NaCl-type BaTe was studied in HSE06+D3, where its volume equals 41.2 Å³/atom. In experiments on BaTe (Fm-3m), the volume is 42.62 Å³/atom (diffraction). Within r2SCAN+D4, AuBe5-type ZrNi5 is found to have an a of 6.631 Å. Experimentally, it has a = 6.707 Å (AuBe5 type, powder).